Eu2AlSi (C2/c) by PBE+U -> volume 28 Å³ per atom
AgAlTe₂ (Pm, #6) by DFT-LDA (remark: doubtful: the average over energy may be far from the value at the Fermi level itself, and can even change the other way) -> density of states within about 0.4 eV of the Fermi level 0.466 states/eV per atom
BP (Fmm2) by rVV10 (remark: without LO-TO splitting) -> top optical phonon 951 cm⁻¹ [experiment: BP (zinc blende, F-43m): highest zone-centre phonon 794 cm⁻¹ (300 K, Raman scattering)]
wurtzite CdS by DFT (PBE) -> elastic constant C33 86.07 GPa, elastic constant C44 14.94 GPa, Poisson's ratio (Hill average) 0.356, longitudinal speed of sound in a polycrystal 4.095 km/s, transverse speed of sound in a polycrystal 1.937 km/s, elastic Debye temperature 218.3 K [experiment: C33 94.8 GPa (greenockite, single crystal, 298 K, constant electric field), C44 14.9 GPa (hexagonal, single crystal, constant electric field), Poisson's ratio 0.364 (isotropic average of measured elastic constants), longitudinal speed of sound 4.24 km/s (wurtzite), transverse speed of sound 1.8 km/s (300 K), Debye temperature 219 K (wurtzite, 0 K)]
ordered In₀.₅Al₀.₅Sb (P3m1, #156), +2% strain along the [112̄0] axis, no transverse cell relaxation by DFT (PBEsol) (remark: doubtful: the gap is so narrow that the bands may be inverted) -> mean electron mass 0.03 electron masses
HgCdSeTe (Pmm2), -3% biaxial strain in the (010) plane by DFT-LDA -> volume 30 Å³ per atom
Li₂FeCuO₄ (I4̄m2, #119), -1.5% uniaxial deformation along [001] by DFT (PBEsol) -> mean transverse strain 0.485 %
Hf₃Al₃C₅ (P6₃/mmc, #194), ε_biax = -2% in the (0001) plane by rSCAN -> density of states within about 0.4 eV of the Fermi level 0.074 states/eV per atom
Au5Pd (R32) by MACE-MPA-0 (machine-learned potential) -> volume 18 Å³ per atom
CuGeO₂ (P4/nmm, #129) by rev-vdW-DF2 -> density 5.206 g/cm³, mean distance to the nearest neighbour 1.967 Å, lattice constant a 3.742 Å, lattice constant c 7.661 Å, mean distance from the Cu site to its 4 nearest neighbours 1.914 Å
Au2Pb (Fd-3m) by DFT-LDA -> lowest optical phonon at the zone centre (negative if imaginary) -30.34 cm⁻¹
M'-LuTaO4 (P2/c) by AM05 -> mean electron mass 1.92 electron masses